When cubic Li$_2$RhGa (F$\bar{4}$3m) is calculated with DFT (r2SCAN), the magnetic moment per atom is 0.00 Bohr magnetons per atom.

We ran r²SCAN+U on monoclinic Li$_4$Mn$_2$Si$_3$O$_{10}$ (C2/c) and found that its magnetic moment per atom is 0.00 Bohr magnetons per atom.

When orthorhombic Sm$_3$IrGe$_2$ (Pnma) is calculated with DFT (r2SCAN), the mean atomic volume is 24.4 A^3/atom.

We ran DFT (r2SCAN) on orthorhombic V$_2$MoSnH (Ama2) and found that its shear modulus is 99 GPa and its Young's modulus of elasticity is 254 GPa.

We ran DFT (r2SCAN) on spinel MnV$_2$O$_4$ and found that its bulk elastic modulus is 177 GPa.

When orthorhombic W$_2$CoB$_2$ (Immm) is calculated with r²SCAN, at 300 K with vibrations, the r2SCAN volume at 300 K including vibrational effects is 10.24 A^3/atom. Measurements on W2CoB2 (Immm) find a volume of 10.26 Å³/atom (diffraction).

When In8SbP7 (F-43m) is calculated with r²SCAN+rVV10, the calculated E$_g$ is 0.55 eV.

We ran DFT (PBEsol) on beta-manganese(IV) oxide and found that its maximum local moment m$_{max}$ is 2.14 μB, its μ_0M_s is 0.00 T and its min(E$_{non}$-FM) − E$_{FM}$ is -133 meV per magnetic atom. Experiment gives MnO2 (P42/mnm) an ordered moment of 2.34 μB (for Mn).

We ran DFT (r2SCAN) on the (312) surface of Hf2Ni (I4/mcm) (no spin) and found that its specific surface energy is 2.07 J m⁻².

When tetragonal Mn$_3$Fe$_3$Ga$_2$ (P$\bar{4}$m2) is calculated with DFT (r2SCAN), the shear modulus is 42 GPa and the Young's modulus of elasticity is 113 GPa.

We ran r²SCAN+rVV10 on ScInTe3 (R3m) and found that its ρ$_{calc}$ is 5.46 g cm⁻³, its formation energy with respect to competing phases is 12 meV per atom and its cohesive energy of the solid is 3.79 eV atom⁻¹.

When the (101) surface plane of orthorhombic VCoB$_3$ (Cmcm) (no spin) is calculated with DFT (r2SCAN), the specific surface energy is 2.65 J m⁻².

We ran r²SCAN, quasi-harmonic to first order on tetragonal FeCo$_4$ (I4/m) and found that its mean linear thermal expansion coefficient at 300 K from r2SCAN is 8.5 ×10⁻⁶ K⁻¹, its mean α$_L$ (r²SCAN, 300–1000 K) is 9.2 ×10⁻⁶ K⁻¹, its thermodynamic Gruneisen parameter γ$_{th}$ at T = 300 K from the r2SCAN meta-GGA is 1.47 and its constant-volume thermal pressure coefficient at 300 K from the r2SCAN functional is 5.06 MPa/K.

When trigonal trisilver arsenate (Ag$_3$AsO$_4$) (P$\bar{3}$m1) is calculated with DFT (r2SCAN), the magnetic moment per atom is 0.00 Bohr magnetons per atom.

When orthorhombic nickelous sulfate (NiSO$_4$) (Cmcm) is calculated with r²SCAN+U, the magnetic moment per atom is 0.00 Bohr magnetons per atom.

We ran DFT (r2SCAN) on TiSnO4 (Cmmm) and found that its bulk elastic modulus is 221 GPa.

When monoclinic RbTl$_2$GeS$_3$ (C2/m) is calculated with r²SCAN+rVV10, the bulk elastic modulus is 24 GPa.

When trigonal Ga$_4$V$_2$O$_9$ (P$\bar{3}$c1) is calculated with hybrid DFT (HSE06), the E$_f$ is -2.19 eV atom⁻¹.

When the (111) surface of Zr2Ga (I4/mcm) is calculated with DFT (r2SCAN), the electron work function is 3.80 eV.

When monoclinic Ni$_5$O$_6$ (C2/m) is calculated with r²SCANh, the calculated E$_g$ is 1.16 eV.

We ran DFT (r2SCAN) on the (01$\bar{1}$2) surface plane of rhombohedral lead silicofluoride (PbSiF$_6$) (R$\bar{3}$) and found that its ionization potential is 8.59 eV.

We ran hybrid DFT (HSE06) on SrCa2(CO3)3 (P31c) and found that its calculated smallest direct band-gap energy E$_g$,dir is 6.67 eV.

When CuAl2AsSe2 (I-4m2) is calculated with hybrid DFT (HSE06), the calculated E$_g$ is 1.83 eV.

When the (0001) surface plane of rhombohedral BaPb$_2$As$_2$ (R$\bar{3}$m) is calculated with r²SCAN+rVV10, the specific surface energy is 0.25 J m⁻².

We ran r²SCAN+U on dugganite-type Pb$_3$Mn$_3$(TeO$_6$)(PO$_4$)$_2$ and found that its mean atomic volume is 14.7 A^3/atom.

When tetragonal LaCu$_2$Sn$_2$ (P4/nmm) is calculated with the RPA on formation and cohesion (on r²SCAN's orbitals) (remark: from white Sn), the RPA formation energy is -0.55 eV atom⁻¹.

When tetragonal Nd$_2$MgZnAs$_2$O$_2$ (P$\bar{4}$m2) is calculated with hybrid DFT (HSE06) (remark: 4f levels left out), the calculated E$_g$ is 1.78 eV.

We ran DFT (r2SCAN) on GaAl2N3 (Cmc21) and found that its shear modulus is 126 GPa and its Young's modulus of elasticity is 314 GPa.

We ran DFT (r2SCAN) on orthorhombic Pd$_3$S (Cmcm) and found that its E$_f$ is -0.27 eV atom⁻¹.

When orthorhombic Fe$_3$O$_2$(BO$_3$) (Pbam) is calculated with r²SCAN+U, the bulk elastic modulus is 173 GPa.

We ran r²SCAN+U on orthorhombic Na$_2$VO$_3$ (Pnma) and found that its shear modulus is 38 GPa and its Young's modulus of elasticity is 98 GPa.

When cubic CuNi$_2$Te$_4$ (Fd$\bar{3}$m) is calculated with DFT (r2SCAN), the mean atomic volume is 22.5 A^3/atom.